C2H5N3NaO4PS (P-1): theory against experiment

Volume
- measured: 12.25 Å³/atom (diffraction)
- calculated, r²SCAN+rVV10: 11.1 Å³/atom